Within DFT (PBEsol), delta-vanadyl phosphate (+2% axial strain along [001] at fixed cross-section) is found to have a static dielectric constant ε_0 of 12.0.
SrCuO2 (Cmcm, orthorhombic) (uniaxial strain ε = -2% along [010]) was studied in DFT (PBEsol), where its net spin moment equals 0.00 μB/atom.
Within BEEF-vdW, ordered LaCd0.5Zn0.5PO (P-4m2, tetragonal) is found to have a volume per atom of 19.5 A^3/atom.
Nb5MoRu4 (P4/mmm, tetragonal) was studied in DFT (PBEsol), where its volume per atom equals 15.6 A^3/atom.
Al3S4 (Fd-3m) was studied in DFT-LDA, where its bulk modulus B equals 93 GPa.
Within PET-OMat-S (machine-learned potential), TaAu3 (P-6m2) is found to have an enthalpy of formation of -0.04 eV atom⁻¹.
ZrRuAs (P-62m) was studied in rSCAN, where its density of states within about 0.2 eV of the Fermi energy equals 0.627 states/eV per atom.
Rb3ClBr2 (P-3m1, trigonal) (keeping the Cs3ClBr2 lattice) was studied in r2SCAN-L, where its theoretical electronic band gap equals 4.32 eV.
Mn5Fe2Ni7 (P4/mmm) (+3.6% biaxial strain in the (001) plane) was studied in HSE06 hybrid DFT, where its theoretical electronic band gap equals 0.00 eV.
In experiments on Y2SiO5 (C2/c), the optical gap is 6.69 eV (8 K). Within HSE06 hybrid DFT, X2-yttrium orthosilicate (C2/c, monoclinic) is found to have a theoretical electronic band gap of 6.52 eV.
Within PET-OMAD-S (machine-learned potential), YZnGa2 (P4/nmm, tetragonal) (remark: without LO-TO splitting) is found to have a highest Γ-point phonon frequency of 211 cm^-1.
In the lab, unstrained C6H6N4O2 (P-1) shows a volume of 9.31 Å³/atom (153 K, diffraction). C6H6N4O2 (P-1) (-3% biaxial strain in the (001) plane) was studied in r2SCAN+D3(BJ), where its volume per atom equals 8.8 A^3/atom.
Cr2FeGaN (P4/mmm, tetragonal) was studied in DFT (PBEsol), where its net spin moment equals 0.28 μB/atom.
Within DFT (PBEsol), ordered TiIn0.8Ga0.2 (P4/mmm, tetragonal) (uniaxial strain ε = -1.5% along [110]) is found to have a theoretical electronic band gap of 0.00 eV.
VMn2Ge (P4/mmm) (on the lattice of VMn2Si) was studied in TM, where its density of states within about 0.2 eV of the Fermi energy equals 0.507 states/eV per atom, its mean Fermi speed equals 2.678 10⁵ m/s, its electron spin polarization in an energy window around E_F equals -87.24 % and its highest spin magnetic moment among all atomic sites equals 0.691 μ_B.
Within PBEsol+DMFT, Cr3FeCo4 (I4/mmm) (-3% biaxial strain in the (001) plane) is found to have a largest paramagnetic-state d-shell local moment at long times of 0.516 μ_B, a largest instantaneous d-shell magnetic moment of 1.985 μ_B and a quasi-particle mass in units of the bare band mass of 1.481.
TiWS3Se (P3m1, trigonal) was studied in optB86b-vdW (remark: doubtful: it includes the strain energy of another functional's geometry), where its enthalpy of formation equals -1.05 eV atom⁻¹.
Within r2SCAN meta-GGA, MnMo7 (P4/mmm, tetragonal) ((100) plane strained biaxially by +0.8%) is found to have a net spin moment of 0.27 μB/atom.
Zr4P (Pm-3m, cubic) was studied in PET-OMat-S (machine-learned potential), where its volume per atom equals 23.7 A^3/atom.
Within r2SCAN meta-GGA, Ga2Al3InN6 (P1, triclinic) is found to have an optical transition energy (median) of 8.183 eV.
ordered Cd0.2Mg0.8Se0.3S0.1Te0.6 (Pm, monoclinic) was studied in DFT (PBEsol), where its volume per atom equals 30.1 A^3/atom.
KInP2S7 (C2, monoclinic) (at 1 GPa) was studied in r2SCAN meta-GGA, where its theoretical smallest direct gap equals 2.529 eV.
Within r2SCAN meta-GGA, Ti2HfC (P63/mmc, hexagonal) is found to have a bulk modulus B of 139 GPa.
SrNbSb2 (R-3m, rhombohedral) was studied in PET-OMAD-S (machine-learned potential), where its frequency of the lowest Γ-point optical mode (negative values denote imaginary frequencies) equals 91.77 cm^-1.